Computed values

| Compound | Symmetry | Case | measured | Theory | Theoretical band gap [eV] |
|---|---|---|---|---|---|
| trigonal HfSi4C5 | P3m1 | - | - | PBE0 | 2.42 |
| cubic Sr2CaMoO6 (strontium calcium molybdenum oxide) | Fm-3m | at 3 GPa | Sr2CaMoO6 (P21/c) at ambient pressure: band gap 2.7 eV (powder, diffuse reflectance) | PBE0@PBE | 4.58 |
| Nb2Mo2S5Se3 | - | sheet | - | revPBE | 0.00 |
| Nb2Ru3Co3 | P-4m2 | - | - | DFT-PBEsol | 0.00 |
| chalcopyrite copper aluminium disulphide | - | - | band gap 3.58 eV (single crystal, A exciton series limit, low temperature, exciton reflectivity) | DFT-PBE | 1.62 |
| orthorhombic perovskite potassium metaniobate | - | - | - | GW (G₀W₀@PBEsol) | 3.33 |
| 15R-zinc monosulfide | - | - | ZnS (phase not stated): band gap 3.8 eV (n-type) | PW91+U | 2.64 |
| cubic Zr4Co7Ge6 (zirconium cobalt germanide) | Im-3m | - | - | DFT-r2SCAN | 0.00 |